DFT results

We ran HSE06 hybrid DFT on BaLa2Sn3O10 in P4/mmm, no. 123 and found that its V/N is 14.8 Å^3/atom.
We ran Boltzmann equation in r2SCAN on La6UO12 in R-3, no. 148 and found that its Tr(κL)/3 at 300 K from DFT (r2SCAN) and the Boltzmann transport equation is 4.42 W/(m K), its ratio of largest to smallest principal lattice thermal conductivity at 300 K from the phonon Boltzmann equation at the r²SCAN level is 1.21 and its r2SCAN BTE phonon thermal conductivity κph in the direction of poorest heat conduction at 300 K is 4.13 W/(m K).
When Ba3CaIr2O9 in P-3m1, no. 164 is calculated with r2SCAN meta-GGA, the photon-energy span of the hyperbolic band is 0.32 eV, the L* is 52, the a* is -4, the lowest principal plasma energy is 0.91 eV, the planar-surface αs is 78 % and the luminous transmittance in daylight (10 nm film) is 73 %.
We ran r2SCAN meta-GGA on Zr4NiSi in P4/mcc, no. 124 and found that its crystal density is 6.59 g/cm^3, its formation energy with respect to competing phases is 43 meV per atom, its cohesion energy is 5.87 eV per atom and its electronic density of states at the Fermi level N(EF) is 0.76 per eV per atom.
When Li3CuZn5 in P-3m1, no. 164 is calculated with r2SCAN meta-GGA, the V/N is 14.9 Å^3/atom.
In the lab, Na3AlF6 (P21/c) shows a volume of 11.74 Å³/atom (diffraction). When sodium hexafluoroaluminate (Na3AlF6) in P2_1/c, no. 14 is calculated with r2SCAN meta-GGA, the V/N is 11.5 Å^3/atom.
Experimentally, NaBO2 (R-3c) has a formation enthalpy of -975.7 kJ/mol (298 K). We ran r2SCAN meta-GGA on sodium metaborate (NaBO2) in Pnma, no. 62 and found that its ΔHf is -2.39 eV per atom.
Experiment gives Li3AlP2 (orthorhombic CaF2 superstructure, Ibca) a density of 1.9 g/cm³ (pycnometry). When Li3AlP2 in P-4m2, no. 115 is calculated with r2SCAN+rVV10, the crystal density is 1.92 g/cm^3 and the cohesion energy is 3.43 eV per atom.